According to DFT-r2SCAN, Rh as a dilute alloying solute in W15RhC16 [Fmm2] has a dopant solution energy of 1.83 eV, an E_sol(dopant) at the solubility limit of 2.09 eV, a dopant relaxation volume of -0.9 Å^3 and a solute-vacancy binding energy of 0.98 eV. At the DFT-r2SCAN level, a (2 1 1)-oriented W11Al4 surface [P-1] shows a surface energy of 2.9 J m⁻². According to DFT-r2SCAN, W as a dilute alloying solute in Zr4N [Cmce] has an enthalpy of dissolution per W atom of 1.47 eV, a heat of solution of tungsten at its solubility limit of 1.67 eV and a ΔV per W atom of -8.3 Å^3. According to DFT-r2SCAN, In3GaP4 [P-43m] has an atomic volume of 24 Å³/atom. At the r²SCAN+rVV10 level, Mn3(PO4)2 [P2_1/c] shows an atomic volume of 12 Å³/atom. In the lab, it shows a volume of 12.00 Å³/atom (diffraction). At the r²SCAN+rVV10 level, ScPtZn [Cmcm] shows a formation enthalpy of -1.0 eV per atom. According to DFT-r2SCAN, Pt4Zn3Ga [I4/mmm] has a formation enthalpy of -0.6 eV per atom. According to DFT-r2SCAN, a (1 0 3)-oriented MnFe3 surface [P4/mmm] has a surface energy of 2.3 J m⁻². According to RPBE, a (0001)-oriented CaLa2C surface [P-3m1] has an adsorption energy of atomic nitrogen at the GGA-RPBE level of -0.99 eV. At the r²SCAN+U level, Ni2V4O9 [Cc] shows a volumetric strain ΔV/V0 due to filling with Li of 3.1 %, an average open-circuit voltage (OCV) for Li insertion of 1.98 V, a ΔE vs. competing phases (Li-filled host) of 64 meV/atom, an incorporated Li content x (atoms/f.u.) of 1 and an average binding energy per Li atom in the voids of 1.98 eV. According to DFT-r2SCAN, a (1 0 0)-oriented Ca3Cu3Ga8 surface [Immm] has a surface energy of 1.0 J m⁻². According to DD-r²SCANH with spin-orbit coupling, GaAl2P3 [Cc] has an Eg^dir − Eg (DD-r2SCANH) of 0.35 eV.